{"compound": "tetragonal Au5In", "space_group": "No. 123", "method": "PBEsol", "density of states within about 0.4 eV of the Fermi energy [states/eV per atom]": 0.334}
{"compound": "MgPt4PdSb", "space_group": "P4/mmm", "system": "neutral Pt vacancy, 28-atom cell", "method": "PBEsol", "density of states within about 0.4 eV of the Fermi energy [states/eV per atom]": 0.451}
{"compound": "cubic Cs2TlMnCl6", "space_group": "No. 225", "system": "neutral Mn vacancy, 40-atom cell", "method": "PBEsol", "density of states within about 0.4 eV of the Fermi energy [states/eV per atom]": 0.127, "spin polarisation of the electronic states near the Fermi level [%]": 11.92, "net magnetic moment of the simulation cell (spin only) [μ_B]": 14.56, "largest single-site spin moment (m_max) [μ_B]": 4.088}
{"compound": "YScPd", "space_group": "Pnma", "method": "r2SCAN", "density of states within about 0.4 eV of the Fermi energy [states/eV per atom]": 1.027}
{"compound": "δ-Al3Ni2", "system": "Ag at the Ni position, 1 in 12", "method": "OFR2", "density of states within about 0.4 eV of the Fermi energy [states/eV per atom]": 0.273}
{"compound": "cubic Sb5Se8", "space_group": "No. 216", "system": "Te at the Se position (3-fold site), 1 in 32", "method": "PBEsol", "density of states within about 0.4 eV of the Fermi energy [states/eV per atom]": 0.257}
{"compound": "orthorhombic Ti4Ni2P3", "space_group": "No. 38", "method": "rev-vdW-DF2", "density of states within about 0.4 eV of the Fermi energy [states/eV per atom]": 0.590}
{"compound": "cubic TiRh3", "space_group": "No. 221", "method": "MS0", "density of states within about 0.4 eV of the Fermi energy [states/eV per atom]": 0.758}
{"compound": "Ni3CuO", "space_group": "Pm-3m", "method": "r2SCAN", "density of states within about 0.4 eV of the Fermi energy [states/eV per atom]": 1.008}
{"compound": "trigonal ZrTiSn", "space_group": "No. 157", "system": "neutral Ti vacancy, 27-atom cell", "method": "MVS", "density of states within about 0.4 eV of the Fermi energy [states/eV per atom]": 0.754}
{"compound": "NiAs-type PtSn", "space_group": "No. 194", "method": "AM05", "density of states within about 0.4 eV of the Fermi energy [states/eV per atom]": 0.362}
{"compound": "rock-salt scandium monosulfide", "space_group": "No. 225", "system": "Gd at the Sc position, 1 in 16", "method": "TM", "density of states within about 0.4 eV of the Fermi energy [states/eV per atom]": 0.529, "spin polarisation of the electronic states near the Fermi level [%]": -3.99, "net magnetic moment of the simulation cell (spin only) [μ_B]": 6.61, "largest single-site spin moment (m_max) [μ_B]": 6.695}
{"compound": "trigonal Cr2Se3 (chromium(III) selenide)", "space_group": "No. 163", "method": "PBEsol", "density of states within about 0.4 eV of the Fermi energy [states/eV per atom]": 0.365, "spin polarisation of the electronic states near the Fermi level [%]": 72.83, "largest single-site spin moment (m_max) [μ_B]": 2.965, "experiment": "Cr2Se3 (R-3): ordered moment = 2.6 μB (for Cr, 6.5 K, quoted from the magnetic structure study of Adachi et al.)"}
{"compound": "Mo3ReS4Se4", "space_group": "P3m1", "method": "TM", "density of states within about 0.4 eV of the Fermi energy [states/eV per atom]": 0.340}
{"compound": "tetragonal MgMnPd6", "space_group": "No. 107", "system": "neutral Mg vacancy, 32-atom cell", "method": "r2SCAN", "density of states within about 0.4 eV of the Fermi energy [states/eV per atom]": 0.762, "spin polarisation of the electronic states near the Fermi level [%]": -12.24, "largest single-site spin moment (m_max) [μ_B]": 4.307}
{"compound": "trigonal SnSi3C2Ge2", "space_group": "No. 156", "method": "r2SCAN", "density of states within about 0.4 eV of the Fermi energy [states/eV per atom]": 0.094}
{"compound": "monoclinic Ag5SnSe6", "space_group": "No. 12", "method": "r2SCAN", "density of states within about 0.4 eV of the Fermi energy [states/eV per atom]": 0.407}
{"compound": "trigonal Zr2Pd4ZnAl", "space_group": "No. 164", "system": "Fe at the Pd position (next to 4 Pd, 3 Zn and 4 Zr), 1 in 16", "method": "r2SCAN+rVV10", "density of states within about 0.4 eV of the Fermi energy [states/eV per atom]": 0.547}
{"compound": "monoclinic Sr2Pt4Si3", "space_group": "No. 5", "system": "neutral Si-on-Pt antisite (3-fold site), 36-atom cell", "method": "HISS", "density of states within about 0.4 eV of the Fermi energy [states/eV per atom]": 0.383}
{"compound": "hexagonal ZrRh6Ge4", "space_group": "No. 187", "system": "Sn at the Ge position (6-fold site), 12.5% Sn", "method": "r2SCAN-L", "density of states within about 0.4 eV of the Fermi energy [states/eV per atom]": 0.486}
{"compound": "orthorhombic W3RhB3", "space_group": "No. 63", "system": "S at the B position (next to 2 B), 1 in 18", "method": "HSE06", "density of states within about 0.4 eV of the Fermi energy [states/eV per atom]": 0.285}
{"compound": "Y3Zn9Al2", "space_group": "C2/m", "method": "LDA", "density of states within about 0.4 eV of the Fermi energy [states/eV per atom]": 0.474}
{"compound": "BaSrRhGe", "space_group": "R3m", "system": "neutral Ba vacancy, 28-atom cell", "method": "HSE06", "density of states within about 0.4 eV of the Fermi energy [states/eV per atom]": 0.760}
{"compound": "hexagonal CaIn3", "space_group": "No. 194", "system": "Sc at the Ca position, 1 in 6", "method": "r2SCAN", "density of states within about 0.4 eV of the Fermi energy [states/eV per atom]": 0.460}